Simulation summary

Formula & Symmetry & System & Functional & Remark & Cell volume per atom [A^3/atom] & experiment \\
\hline
potassium yttrium chromium oxide (KYCr$_{2}$O$_{6}$) & No. 123 & - & DFT-PBE & - & 11 & - \\
Nb2CP & P63/mmc & - & DFT-PBEsol & - & 13 & - \\
Sn$_{3}$PO$_{4}$F$_{3}$ & No. 146 & biaxial ε$_{∥}$ = -1%, (0001) plane & PET-OMat-S (machine-learned potential) & - & 19 & unstrained Sn3PO4F3 (R3): volume = 17.34 Å³/atom (diffraction) \\
PbGeSiN$_{4}$ & No. 24 & - & PET-OMAD-S (machine-learned potential) & - & 12 & - \\
magnesium manganese niobium oxide (Mg$_{2}$MnNb$_{2}$O$_{8}$) & No. 15 & - & PBE+U & - & 12 & - \\
Hg4SSe3 & P3m1 & - & DFT-PBEsol & - & 28 & - \\
Sn2Sb2O7 & P21/c & - & DFT-PBE & - & 21 & - \\
tantalum platinum silicide (TaPtSi) & No. 216 & under 16 GPa & DFT-r2SCAN & - & 17 & - \\
4H-ZnS & - & biaxial ε$_{∥}$ = -2.25%, (0001) plane & rSCAN & - & 19 & unstrained ZnS (4-layer polytype, P63mc): volume = 19.81 Å³/atom (diffraction) \\
AlB$_{5}$N$_{6}$ & No. 187 & - & DFT (LDA) & - & 10 & - \\
indium gallium arsenide (In$_{5}$GaAs$_{6}$) & No. 6 & - & PET-OMat-S (machine-learned potential) & - & 29 & - \\
zirconium lead sulfide (ZrPbS) & No. 129 & under 0.5 GPa & SevenNet-l3i5 (machine-learned potential) & - & 21 & - \\
MnFe$_{2}$Co$_{4}$Ni$_{5}$ intermetallic & No. 25 & biaxial ε$_{∥}$ = -0.8%, (001) plane & DFT-PBE & - & 11 & - \\
zirconium molybdenum telluride (ZrMoTe$_{4}$) & No. 187 & - & r2SCAN+rVV10 & - & 28 & - \\
SiC & No. 156 & - & MACE-MPA-0 (machine-learned potential) & - & 11 & SiC (24-layer polytype, R3m): volume = 10.37 Å³/atom (diffraction) \\
fcc Pd & - & - & DFT-PBEsol & - & 15 & volume = 14.75 Å³/atom (diffraction) \\
ordered Mg$_{0.5}$Zn$_{0.5}$Te & No. 31 & - & DFT-PBE & - & 32 & - \\
Ag$_{2}$Na$_{2}$PF & No. 99 & under 10 GPa & CHGNet 0.3.0 (machine-learned potential) & - & 15 & - \\
hafnium niobium oxide (Hf$_{3}$NbO$_{8}$) & No. 115 & - & MACE-MPA-0 (machine-learned potential) & - & 11 & - \\
Ni$_{4}$Cu$_{3}$In$_{7}$ intermetallic & No. 156 & under 10 GPa & DFT-PBE & doubtful & 17 & - \\
IrRhPt6 & P-6m2 & -3.6% biaxial strain in the (0001) plane & SevenNet-0 (machine-learned potential) & - & 15 & - \\
MnFe6Pd & P4/mmm & - & DFT-PBEsol & - & 12 & - \\
YInGa2N4 & Pmmm & at 5 GPa & DFT-PBEsol & - & 11 & - \\
ε-MoO$_{3}$ & - & - & rVV10 & - & 13 & MoO3 (Pnma): volume = 12.69 Å³/atom (diffraction) \\
Y3Sc3InN7 & R3m & - & PET-OMat-S (machine-learned potential) & - & 13 & - \\
simple cubic Bi & No. 221 & - & SCAN & - & 34 & Bi (R-3m): volume = 35.38 Å³/atom (diffraction) \\
In$_{5}$PAs$_{2}$Sb$_{2}$ & No. 160 & biaxial ε$_{∥}$ = +1.5%, (0001) plane & PET-OMat-S (machine-learned potential) & - & 32 & - \\
Sc$_{2}$InBN$_{4}$ & No. 65 & - & DFT (LDA) & - & 10 & - \\
Sc$_{2}$Te$_{2}$Se & No. 119 & - & SevenNet-0 (machine-learned potential) & - & 30 & - \\
GaAl$_{5}$N$_{3}$P$_{3}$ & No. 156 & - & DFT-PBEsol & - & 15 & - \\
Mn$_{4}$NiZn$_{5}$ intermetallic & No. 65 & biaxial ε$_{∥}$ = +1%, (001) plane & PET-OMat-S (machine-learned potential) & - & 13 & - \\
KSn2Cl5 & I4/mcm & at 4 GPa & DFT (LDA) & - & 22 & - \\